DFT results

formula & space group & case & theory & remark & result & lab value \\
\hline
InNaK₂Br₄ & P2/m & Pb dopant on an In site (Pb_{In}), 1 in 4 & DFT-LDA & - & net spin magnetic moment per cell 1 μB; largest atomic spin magnetic moment 0.269 μB & - \\
CrNb₄N₅(100) & I4/m & 10.3 Å film & hybrid DFT (HSE06) & - & D(E) averaged from about 0.2 eV below to about 0.2 eV above E_F 0.292 states/eV per atom; DOS spin polarization near E_F -22.82 %; largest atomic spin magnetic moment 2.653 μB & - \\
SnRh₆Mg₅(010) & Cmmm & 13.1 Å film & vdW-DF-cx & doubtful: it includes the strain energy of another functional's geometry & surface energy γ 1.92 J m⁻² & - \\
In6P2As3Sb & P2/m & neutral As vacancy (site 1 of 2), 24-atom cell, from the pure elements & DFT (r2SCAN) & - & energy of formation 0.71 eV & - \\
CdPbBr₂I₂ & C2/m & - & HSE06+D3(BJ) & - & calculated largest eigenvalue gap in the neighborhood of the Fermi level 3.360 eV; calculated HOMO-LUMO gap 3.360 eV & - \\
KICl₂ (potassium dichloroiodate) & C2/c & neutral K self-interstitial (Kᵢ), 32-atom cell & DFT (PBEsol) & - & maximum atomic displacement in the host lattice 0.317 angstrom & - \\
La₄SrSe₅(110) & I4/mmm & 9.1 Å film & HSEsol & - & calculated electronic band gap 0.00 eV & - \\
Nb7Mo & P4/mmm & - & vdW-DF-cx & - & D(E) averaged from about 0.4 eV below to about 0.4 eV above E_F 1.263 states/eV per atom & - \\
Cu2SiS3 & Cmc21 & Zn substituting for Cu, 1 in 12 & hybrid DFT (HSE06) & - & calculated largest eigenvalue gap in the neighborhood of the Fermi level 1.063 eV; calculated HOMO-LUMO gap 0.888 eV; net spin magnetic moment per cell 1 μB; largest atomic spin magnetic moment 0.200 μB & undoped Cu2SiS3 (Cc): band gap = 2.56 eV (powder) \\
VTa₇C₈ & P-1 & neutral Ta-site vacancy (v_{Ta}) (site 4 of 4), 32-atom cell, from the pure elements & MACE-MPA-0 (machine-learned potential) & - & energy of formation 4.36 eV & - \\
Al₅Cu₃Ir₂ & C2/m & neutral Al-on-Ir antisite defect (Al_{Ir}), 30-atom cell, from the pure elements & SevenNet-0 (machine-learned potential) & - & energy of formation 1.55 eV & - \\
Ti₂Te₃ & R-3 & As dopant on a Te site (As_{Te}), 1 in 18 & DFT-LDA & - & D(E) averaged from about 0.4 eV below to about 0.4 eV above E_F 0.799 states/eV per atom & - \\